Simulation summary

Ta-Ti-Co compound TaTiCo₆ [P4/mmm, tetragonal] / DFT (LDA) (remark: doubtful) / total magnetic moment per atom 0.00 Bohr magnetons per atom
D03 Fe₃Ge / RPBE / total magnetic moment per atom 1.54 Bohr magnetons per atom [measured: saturation moment per atom 1.323 μB (saturation magnetisation)]
Fe-Pt-Pd compound Fe₂PtPd [Cmcm, orthorhombic] / optB88-vdW / total magnetic moment per atom 1.66 Bohr magnetons per atom
MnZnSb2O7 [C2], +1.6% uniaxial strain along [010] / DFT (PBE) / total magnetic moment per atom 0.45 Bohr magnetons per atom
Mn-Ni-Pt compound MnNi₆Pt [P4/mmm, tetragonal] / PW91 (remark: doubtful) / total magnetic moment per atom 0.80 Bohr magnetons per atom
rhombohedral LaFeO₃ [R3̄c, rhombohedral], at p = 6 GPa / DFT (PBE) / total magnetic moment per atom 0.00 Bohr magnetons per atom [measured: LaFeO3 (orthorhombic perovskite, Pnma) at ambient pressure: saturation moment per atom 0.0088 μB (single crystal, in a saturating field, weak ferromagnetic moment of canted antiferromagnet)]
Mn-Co-Ni compound MnCo₄Ni₃ [P4̄m2, tetragonal], uniaxially strained by +2% along [001], zero transverse strain / DFT (PBEsol) / total magnetic moment per atom 1.46 Bohr magnetons per atom
thallium iron oxide TlFe₅O₈ [C2/m, monoclinic] / DFT (r2SCAN) / total magnetic moment per atom 0.35 Bohr magnetons per atom